First-principles data

CoLa$_{4}$O$_{8}$Pd (space group C2/m)
functional: PBEsol
net magnetization: 0.2 μB/atom

V2NbHfO8 (space group P2/m, no. 10), (001) in-plane biaxial strain of +3%
functional: LDA
net magnetization: 0.2 μB/atom

N$_{5}$Nb$_{3}$V$_{2}$ (space group I4/mmm), under biaxial strain of -0.5% in the (001) plane
functional: PBEsol
net magnetization: 0.2 μB/atom

CuF$_{6}$NiV (space group P4$_{2}$nm)
functional: PBE+U
net magnetization: 0.4 μB/atom

GePdRu (space group P4/nmm), under biaxial strain of -1.5% in the (001) plane
functional: PBEsol
net magnetization: 0.0 μB/atom

T′-Sm2CuO4 (space group I4/mmm)
functional: PBEsol
net magnetization: 1.4 μB/atom

L10 NiPt, opposite spins on successive (001) layers
functional: r²SCAN
net magnetization: 0.0 μB/atom
experiment: NiPt (disordered, Fm-3m): saturation moment per atom 0.25 μB (disordered, vibrating sample magnetometer)

CdCu$_{2}$O$_{4}$Sn (space group P$\bar{3}$m1)
functional: r²SCAN
net magnetization: 0.1 μB/atom

CoRh (space group R$\bar{3}$m)
functional: LDA
net magnetization: 1.0 μB/atom

Ba$_{2}$IrLaO$_{6}$ (space group R$\bar{3}$), under biaxial strain of +1.2% in the (0001) plane
functional: rSCAN
net magnetization: 0.2 μB/atom

O$_{3}$PrTi (space group R$\bar{3}$c), under biaxial strain of -1% in the (0001) plane
functional: PBE
net magnetization: 0.5 μB/atom
experiment: unstrained O3PrTi (phase not stated): saturation moment per atom 0.1 μB (4.2 K, net moment of non-collinear magnetic structure, magnetization)

NiO$_{2}$Zn (space group P1)
functional: HSE06
net magnetization: 0.0 μB/atom

Mn$_{3}$Pb$_{2}$V$_{3}$ (space group Pm)
functional: revPBE
remark: doubtful
net magnetization: 0.6 μB/atom

AlBi2FeO6 (space group C2/m)
functional: rSCAN
remark: doubtful: the result may owe much to the strain of another method's geometry
net magnetization: 0.5 μB/atom

AuMn$_{2}$O$_{4}$Ti (space group Pmmm)
functional: r²SCAN
net magnetization: 1.2 μB/atom

Mn2CoNiP2 (space group Pmn21)
functional: PBEsol
net magnetization: 0.9 μB/atom

Ba2TiMnO6 (space group P4/mmm)
functional: HSE06
remark: not the ground state
net magnetization: 0.3 μB/atom

Cs4GaVAs4 (space group I222), -3.6% biaxial strain in the (010) plane
functional: PBEsol
net magnetization: 0.0 μB/atom

B$_{2}$Mn (space group P6/mmm), at 15 GPa
functional: LDA
net magnetization: 0.0 μB/atom
experiment: B2Mn (AlB2 type, P6/mmm) at ambient pressure: saturation moment per atom 0.0833 μB (bulk magnetic measurements)

FeMnO$_{6}$ScSr (space group R3)
functional: PBE+U
net magnetization: 0.8 μB/atom

FeTe$_{2}$ (space group P$\bar{3}$m1)
functional: PBE
remark: not the ground state
net magnetization: 0.4 μB/atom

LaCrTeO6 (space group P-31c), +1.5% uniaxial strain along [11-20]
functional: PBEsol
net magnetization: 0.3 μB/atom

CoFe (space group R$\bar{3}$m)
functional: WC
net magnetization: 2.0 μB/atom
experiment: Fe0.5Co0.5 (Pm-3m): saturation moment per atom 2.42 μB (magnetization)

La$_{2}$Mn$_{2}$O$_{3}$Se$_{2}$ (space group I4/mmm), [100] axis strained uniaxially by -2%
functional: LDA
net magnetization: 0.0 μB/atom

MnPt (space group P4/mmm)
functional: revTPSS
net magnetization: 0.0 μB/atom

FePd$_{6}$Pt (space group P4/mmm), cell parameters taken from FePtNi$_{6}$
functional: PBEsol
net magnetization: 0.5 μB/atom

CdNi$_{3}$O$_{4}$ (space group Pm$\bar{3}$m), [111] axis strained uniaxially by +1%
functional: PBE
remark: doubtful
net magnetization: 0.7 μB/atom

ReMoS3Se (space group P3m1)
functional: r²SCAN
net magnetization: 0.1 μB/atom

thortveitite-type Mn2P2O7 (space group C2/m), at 3 GPa
functional: PBE
net magnetization: 0.9 μB/atom

Bi$_{2}$MnTe$_{4}$ (space group R$\bar{3}$m), [11$\bar{2}$0] axis strained uniaxially by +3%
functional: LDA
remark: not the ground state
net magnetization: 0.7 μB/atom

B$_{2}$O$_{12}$Rb$_{3}$V$_{3}$ (space group P31m)
functional: PBE+U
net magnetization: 0.0 μB/atom

FeNaO$_{6}$Sn$_{2}$ (space group C2/c)
functional: PBEsol
remark: not the ground state
net magnetization: 0.5 μB/atom